DFT results

| compound | symmetry | case | theory | remark | result | experiment |
|---|---|---|---|---|---|---|
| Cs₂Hg₂Br₂I₃Cl | Pm | +0.8% uniaxial strain along [001] | PBEsol | doubtful | hole mass (harmonic mean over directions) 2.007 m_e | - |
| O3-sodium cobalt oxide | - | +0.5% uniaxial strain along [1-100] | GLLB-SC | doubtful | hole mass (harmonic mean over directions) 3.897 m_e | - |
| FeCo₅Li₂ | I4/mmm | -1.6% uniaxial strain along [100] | r²SCAN | - | density of states within about 0.2 eV of the Fermi level 0.796 states/eV per atom; spin polarisation near the Fermi level -71.02 %; largest spin moment on one atom 2.734 μB | - |
| Sc₃CuSiS₇ | P6₃ | - | LDA | doubtful: the k-points may have missed a band edge, or a crossing of bands | calculated smallest direct gap 1.528 eV | - |
| rock-salt GaN | Fm-3m | -0.75% biaxial strain in the (110) plane | N12 | - | volume 9.1 Å³/atom | unstrained GaN (P63mc): volume = 11.52 Å³/atom (diffraction) |
| Mg4Rh2PtAu | R-3m | - | HSE06 | - | calculated band gap 0.00 eV | - |
| YAl₃O₆ | R3̄ | - | HSE06 | - | volume 10.4 Å³/atom | - |
| α-carbon monoxide | - | at 2 GPa | DD-RSH-CAM | - | calculated smallest direct gap 11.64 eV | - |